Simulation summary

## Ru5Ir2Ni (R-3m)
DFT (PBEsol) results
formation energy: 0.41 eV per atom

## Y2Pt10Zn3Ga (Amm2)
SCAN+rVV10 results
remark: doubtful: it includes the strain energy of another functional's geometry
formation energy: -0.86 eV per atom

## ZnCdP8 (P-1)
DFT (PBEsol) results
density: 3.734 g/cm³
mean distance to the nearest neighbour: 2.254 Å
lattice constant a: 5.053 Å
lattice constant b: 5.087 Å
lattice constant c: 7.473 Å
mean distance from the P site to its first shell of neighbours: 2.313 Å

## CrCdO2 (R-3m)
r2SCAN meta-GGA results
magnetic moment: 0.63 μB per atom

## C9H5N (P-1)
GW (G0W0@r2SCAN) results
computed band gap: 5.19 eV

## SrRuO3 (I4/mcm), under an applied pressure of 4.5 GPa
r2SCAN meta-GGA results
lattice constant a: 5.477 Å
lattice constant c: 7.942 Å
density: 6.598 g/cm³
mean distance to the nearest neighbour: 2.086 Å
shortest distance from Sr to its first shell of neighbours: 2.539 Å
longest distance from Sr to its first shell of neighbours: 3.031 Å
measured: SrRuO3 (orthorhombic perovskite, Pnma) at ambient pressure: density = 6518 kg/m³

## Ti3NiS6 (R-3)
GFN1-xTB (tight binding) results
remark: doubtful: it relaxed to a cell whose proportions differ from the given one's by over 8%
volume: 17.1 Å³ per atom
measured: volume = 16.95 Å³/atom (diffraction)

## NaPb4Ta3O12 (Im-3m), lattice fixed to that of NaBa4Ta3O12
HSE06 hybrid DFT results
mean distance to the nearest neighbour: 2.171 Å
mean distance from the Pb site to its 12 nearest neighbours: 2.929 Å

## Ba2InBi5 (I4mm), uniaxial [110] strain of -3.6%, laterally clamped
DFT (PBEsol) results
density of states within about 0.2 eV of the Fermi level: 0.565 states/eV per atom
energy relative to the unstrained cell: 8.188 meV/atom
uniaxial stress, positive in tension: -2.365 GPa

## Sc4Ga2O (I4/mmm)
MACE-MPA-0 (machine-learned potential) results
elastic constant C44: 20.42 GPa
Poisson's ratio (Hill average): 0.296
longitudinal speed of sound in a polycrystal: 5.517 km/s
transverse speed of sound in a polycrystal: 2.967 km/s
elastic Debye temperature: 372.6 K

## Ru4CoAu4 (I4/mmm), biaxially strained by -2.4% in the (100) plane
PBEsol+DMFT results
largest lasting moment of a d shell in the paramagnet: 1.501 μB
largest instantaneous moment of a d shell: 1.832 μB
mass enhancement of the quasiparticles: 2.050

## Sr2CuNiO3Se (P4/nmm)
SOGGA results
magnetic moment: 0.14 μB per atom

## Ni5Mn3 (I4/mmm)
r2SCAN meta-GGA results
computed band gap: 0.00 eV

## BeFe2Si (P4/mmm)
DFT (PBEsol) results
remark: doubtful: differences from other cells or methods may come from unequal k-meshes, smearings or other settings
elastic constant C44: 158.7 GPa

## half-Heusler TiPtGe
MS2 results
electron effective mass: 0.58 electron masses

## MgZnS2 (P-4m2)
evGW0@PBEsol results
computed band gap: 4.22 eV

## Fe2Co3Pd4 (C2/m)
EAM (force field) results
shear modulus (Hill average): 55.74 GPa
Young's modulus (Hill average): 151.9 GPa
Poisson's ratio (Hill average): 0.362
longitudinal speed of sound in a polycrystal: 5.054 km/s
transverse speed of sound in a polycrystal: 2.349 km/s
elastic Debye temperature: 334.6 K

## VIr3 (I4/mmm)
HSE06 hybrid DFT results
bulk modulus: 363 GPa

## PdCo2PtGe2 (P3m1)
HSE06 hybrid DFT results
formation energy: -0.05 eV per atom

## RbKGeF6 (P312)
PET-MAD-S 1.6 (machine-learned potential) results
remark: without LO-TO splitting
highest zone-center phonon: 589 cm⁻¹

## CoCu3 (I4/mmm)
r2SCAN meta-GGA results
magnetic moment: 0.46 μB per atom

## Zr2NiAu3 (P4mm)
r2SCAN meta-GGA results
density: 13.03 g/cm³
mean distance to the nearest neighbour: 2.785 Å
lattice constant a: 3.503 Å
lattice constant c: 8.640 Å
mean distance from the Ni site to its 10 nearest neighbours: 2.818 Å

## Be2Zn3Te5 (R3m)
r2SCAN meta-GGA results
electron effective mass: 0.41 electron masses

## CuReO4 (I41cd)
r2SCAN meta-GGA results
shear modulus (Hill average): 10.60 GPa
Young's modulus (Hill average): 29.49 GPa
elastic constant C11: 61.15 GPa
elastic constant C12: 28.87 GPa
elastic constant C13: 42.65 GPa

## CaSiF6 (R-3), uniaxial strain ε = +2% along [0001]
SevenNet-l3i5+D3(BJ) (machine-learned potential) results
remark: doubtful: this method may have relaxed the cell to another structure than the given one
volume: 15.7 Å³ per atom

## Ti2CoCu (P4/mmm)
v2-sregTM results
magnetic moment: 0.07 μB per atom

## Kr (Fm-3m), under an applied pressure of 2 GPa
HISS results
electron effective mass: 0.41 electron masses
measured: Kr (solid, Fm-3m) at ambient pressure: electron mass = 0.5 m_e (from Wannier series of methyl iodide impurity, impurity absorption spectra)

## La2SSe2 (C2/m)
CAM-B3LYP results
computed band gap: 5.47 eV

## Pb4Sn3S6Se (Cm), under an applied pressure of 2 GPa
DFT (PBEsol) results
volume: 24.4 Å³ per atom

## Mg2LaZnP3 (P63/mmc)
PET-OMAD-S+D3(BJ) (machine-learned potential) results
remark: without LO-TO splitting
highest zone-center phonon: 423 cm⁻¹

## AgHg2GaTe4 (I-42m), biaxially strained by -2.25% in the (001) plane
HSE06 hybrid DFT results
computed band gap: 0.53 eV

## HfZrTi2V2Ru2 (P-4m2)
HSEsol results
density of states within about 0.4 eV of the Fermi level: 0.431 states/eV per atom
largest spin moment on one atom: 2.477 μB